DFT results

* rhombohedral CsClBr6 (R-3m, rhombohedral): PBEsol (remark: without LO-TO splitting) highest optical phonon frequency at Γ 265 cm⁻¹
* L10 AuCu (P4/mmm), -2.4% uniaxial strain along [001], other dimensions held: EAM (force field) (remark: without LO-TO splitting) highest optical phonon frequency at Γ 207 cm⁻¹
* trigonal SiGe4C (P3m1, trigonal), +2.25% [1-100] uniaxial strain, lateral dimensions fixed: HSE06 (remark: without LO-TO splitting) highest optical phonon frequency at Γ 654 cm⁻¹
* tetragonal Cu3Ag (I4/mmm, tetragonal): PET-MAD-S 1.6 (machine-learned potential) (remark: without LO-TO splitting) highest optical phonon frequency at Γ 217 cm⁻¹
* cubic Sr2ZrAlO6 (Fm-3m, cubic): PBEsol (remark: without LO-TO splitting) highest optical phonon frequency at Γ 789 cm⁻¹
* trigonal TaWMo2S8 (P3m1, trigonal): GFN1-xTB (tight binding) (remark: doubtful: it relaxed to a cell whose proportions differ from the given one's by over 8%; without LO-TO splitting) highest optical phonon frequency at Γ 441 cm⁻¹
* wurtzite gallium phosphide, pressure: 1.5 GPa: PBEsol+D4 (remark: without LO-TO splitting) highest optical phonon frequency at Γ 385 cm⁻¹; vs expt.: GaP (F-43m) at ambient pressure: highest zone-centre phonon 366 cm⁻¹ (300 K, infrared reflectivity)
* triclinic KBr3 (potassium tribromide) (P-1, triclinic): PET-OMAD-S (machine-learned potential) (remark: without LO-TO splitting) highest optical phonon frequency at Γ 174 cm⁻¹
* rhombohedral ordered Sn0.4Si0.4Ge0.2 (R3m, rhombohedral), uniaxial [0001] strain of -1.6%: PBEsol (remark: without LO-TO splitting) highest optical phonon frequency at Γ 398 cm⁻¹
* monoclinic ordered Sn0.375Ge0.625 (Cm, monoclinic): MACE-MPA-0 (machine-learned potential) (remark: without LO-TO splitting) highest optical phonon frequency at Γ 226 cm⁻¹
* A15 Ti3Pt: MEAM (force field) (remark: without LO-TO splitting) highest optical phonon frequency at Γ 372 cm⁻¹
* orthorhombic MgScPt (Cmcm, orthorhombic), -4.5% biaxial (001) strain at constant perpendicular cell length: HSE06 (remark: without LO-TO splitting) highest optical phonon frequency at Γ 408 cm⁻¹
* cubic Rh2AgSn (Fm-3m, cubic): HSE06 (remark: without LO-TO splitting) highest optical phonon frequency at Γ 202 cm⁻¹
* ScAuAg (I4mm), +2% uniaxial strain along [110]: PBEsol (remark: without LO-TO splitting) highest optical phonon frequency at Γ 224 cm⁻¹
* Ga3N2As (P3m1), +2% biaxial strain in the (10-10) plane: PBEsol (remark: without LO-TO splitting) highest optical phonon frequency at Γ 612 cm⁻¹
* monoclinic ordered Sn0.5Si0.125Ge0.375 (Cm, monoclinic): SOGGA (remark: without LO-TO splitting) highest optical phonon frequency at Γ 356 cm⁻¹
* tetragonal SrHfPdAs2 (I-4m2, tetragonal): PET-OMat-S (machine-learned potential) (remark: without LO-TO splitting) highest optical phonon frequency at Γ 206 cm⁻¹
* orthorhombic ordered Ga0.25Al0.75Sb0.75As0.25 (Pmm2, orthorhombic): r²SCAN (remark: without LO-TO splitting) highest optical phonon frequency at Γ 347 cm⁻¹
* tetragonal SmIr2Ge2 (I4/mmm, tetragonal): MACE-MPA-0 (machine-learned potential) (remark: without LO-TO splitting) highest optical phonon frequency at Γ 249 cm⁻¹
* rhombohedral ordered Ga0.5Al0.5BN2 (R3m, rhombohedral): r²SCAN (remark: without LO-TO splitting) highest optical phonon frequency at Γ 1162 cm⁻¹
* altaite (lead telluride): LDA (remark: without LO-TO splitting) highest optical phonon frequency at Γ 53 cm⁻¹; vs expt.: highest zone-centre phonon 18 cm⁻¹ (rock salt, 5 K, optical spectroscopy)
* rhombohedral ordered AlAs0.25Sb0.75 (R3m, rhombohedral): MACE-MPA-0 (machine-learned potential) (remark: without LO-TO splitting) highest optical phonon frequency at Γ 320 cm⁻¹
* trigonal SrFe2F6 (P-31m, trigonal): PBEsol (remark: without LO-TO splitting) highest optical phonon frequency at Γ 449 cm⁻¹
* orthorhombic AgAu (Pmma, orthorhombic): N12 (remark: without LO-TO splitting) highest optical phonon frequency at Γ 160 cm⁻¹